Simulation summary

GGA-PBEsol predicts that Ge incorporated on the Ga sublattice (Ge_Ga) in tetragonal In₂GaP₃ [I-4m2] (1 in every 5, with -1% equibiaxial strain parallel to (001) in the ordered crystal's frame) has a unit-cell edge length a of 4.005 angstrom, a length of lattice vector c of 17.54 angstrom, an average bond length at the dopant site (4 nearest neighbors) of 2.422 angstrom and a volumetric strain based on volume per atom of 0.518 %.
GGA-PBEsol predicts that tetragonal CuAgCl₂ [P-4m2] (remark: doubtful: the cell and its end members may not have kept one structure) has a mixing energy relative to CuCl and AgCl in the F-43m structure of 3.467 meV atom⁻¹.
GFN1-xTB (tight binding) gives Ge2SiC [P-4m2] a near-Fermi-level density of states (DOS, window half-width ≈ 0.4 eV) of 0.139 states/eV per atom.
r²SCAN predicts that the (110) surface of MgCdSe2 [I-42d] (8.5 Å film) has a CBM depth below vacuum of 3.77 eV.
PBE+D3(BJ) gives a neutral Te antisite on the Se site (Te_Se) in trigonal ordered CdSe₀.₅Te₀.₅ [P3m1] (36-atom simulation cell) a calculated largest energy gap near the Fermi level of 0.344 eV and a calculated energy of the lowest unoccupied state relative to the highest occupied state of 0.344 eV.
GGA-PBE predicts that tetragonal Pb₄TeSSe₂(110) [P4mm] (6.1-Å-thick slab) has a CBM depth below vacuum of 3.28 eV.
optB88-vdW gives HfZrC2 [R-3m] (under +1% of biaxial strain in the (0001) plane ({111} on the underlying cubic axes)) a near-Fermi-level density of states (DOS, window half-width ≈ 0.4 eV) of 0.153 states/eV per atom.
GGA-PBE gives the (11-20) surface of GaInAsSb [R3m] (6.6 Å film) a CBM depth below vacuum of 4.56 eV.
GGA-PBEsol predicts that orthorhombic ordered TiSi₀.₅Ge₀.₅ [Pmmm] has a unit-cell edge length a of 3.628 angstrom, a b lattice parameter of 3.769 angstrom and a length of lattice vector c of 4.346 angstrom.
mBJ predicts that N incorporated on the O sublattice (N_O) in t-hafnium oxide (sublattice concentration 1/16) has a net spin magnetic moment per cell of 1 Bohr magnetons and a maximum spin magnetic moment on a single atom of 0.556 Bohr magnetons.
GGA-PBEsol gives trigonal TaNbCN [P3m1] (remark: doubtful: the cell and its end members may not have kept one structure) a mixing energy relative to TaNbN₂ and TaNbC₂ in the P-6m2 structure of -31.99 meV atom⁻¹.
GGA-PBEsol predicts that orthorhombic tantalum(V) nitride(001) (15.4-Å-thick slab) has a calculated band-gap energy of 1.16 eV.
TPSS predicts that tetragonal ordered LiCl₀.₅Br₀.₅(110) [P4/mmm] (5.3-Å-thick slab) has an ionization energy of 7.06 eV.
SCAN gives tetragonal Si₂GeC [P-4m2] a near-Fermi-level density of states (DOS, window half-width ≈ 0.4 eV) of 0.120 states/eV per atom.
HSE gives CoTiO3 [R-3] a maximum spin magnetic moment on a single atom of 2.575 Bohr magnetons. When it is measured, the ordered moment is 3.08 μB (for Co, at 1.5 K, by neutron diffraction, on a powder).
DFT-LDA predicts that orthorhombic Ga₃AlN₂P₂ [Cmm2] has a cell volume per atom of 14.9 Å³/atom.
r2SCAN+SOC gives 3C-silver(111) (11.7-Å-thick slab) a near-Fermi-level density of states (DOS, window half-width ≈ 0.2 eV) of 0.272 states/eV per atom.
PBE+rVV10L gives Ga incorporated on the Sn sublattice (Ga_Sn) in trigonal ordered Sn₀.₅Ge₀.₅Se₂ [P-3m1] (sublattice concentration 1/4) (remark: doubtful) a near-Fermi-level density of states (DOS, window half-width ≈ 0.4 eV) of 0.360 states/eV per atom.
PET-MAD-S 1.6 (machine-learned potential) gives orthorhombic TiPdCdZn [Pmm2] a shear modulus (VRH average) of 26.27 GPa and a polycrystalline Young's modulus (Hill) of 72.99 GPa.
DFT-LDA predicts that orthorhombic SnSi₅ [Fmm2] has a calculated energy of the lowest unoccupied state relative to the highest occupied state of 0.144 eV.
GGA-PBEsol gives the (010) surface of Ga2AlAs2Sb [Imm2] (8.3 Å film) an ionization energy of 4.79 eV.
RPBE gives TaNbTe8 [P422] a bulk modulus of 28 GPa.
GGA-PBEsol gives monoclinic Al₃In₃SbAs₄P [Cm] a bulk modulus of 62 GPa.
PW91 predicts that Sb incorporated on the Cd sublattice (Sb_Cd) (4-fold site) in trigonal Cd₂AsBr [P3m1] (sublattice concentration 1/18) (remark: doubtful: the moment doesn't fit the electron count, so bands are partly filled on this k-mesh) has a net spin magnetic moment per cell of 2.002 Bohr magnetons and a maximum spin magnetic moment on a single atom of 0.498 Bohr magnetons.
HSE06+D3(BJ) gives a sheet of GeSSe [P3m1] (2 layers) (remark: doubtful: the step to a band edge, which was taken from another method's bands, may not hold here) a calculated minimum direct band gap of 1.186 eV.
GGA-PBEsol predicts that rhombohedral Co₃PdGeSi₃ [R3] has a near-Fermi-level density of states (DOS, window half-width ≈ 0.4 eV) of 0.373 states/eV per atom.
GGA-PBEsol predicts that a neutral Li vacancy (9-fold site) in Li3Bi [P63/mmc] (24-atom cell) (remark: doubtful) has a calculated largest energy gap near the Fermi level of 0.212 eV. Experimentally, undoped Li3Bi (Fm-3m) has a band gap of 0.7 eV (thermal gap).
GGA-PBE gives a neutral Cu interstitial defect (Cuᵢ) in B1 calcium telluride (32-atom simulation cell) (remark: doubtful) a net spin magnetic moment per cell of 0.476 Bohr magnetons and a maximum spin magnetic moment on a single atom of 0.016 Bohr magnetons.
GGA-PBE gives diamond cubic silicon(110) (H-terminated 11.6 Å slab) a calculated band-gap energy of 1.00 eV. As measured, bulk Si (diamond structure, Fd-3m) has a band gap of 1.1 eV (0 K).
GGA-PBE predicts that orthorhombic TiAl₂ [Cmmm] has a near-Fermi-level density of states (DOS, window half-width ≈ 0.2 eV) of 0.429 states/eV per atom.
MACE-MPA-0+D3(BJ) (machine-learned potential) predicts that rhombohedral gadolinium orthogallate (GdGaO₃) [R3c] has a θD^el of 344.4 K.
HSEsol predicts that a neutral Al antisite on the In site (Al_In) in tetragonal ZnAlInSe₄ [I-4] (35-atom simulation cell) has a calculated largest energy gap near the Fermi level of 2.602 eV and a calculated energy of the lowest unoccupied state relative to the highest occupied state of 2.602 eV.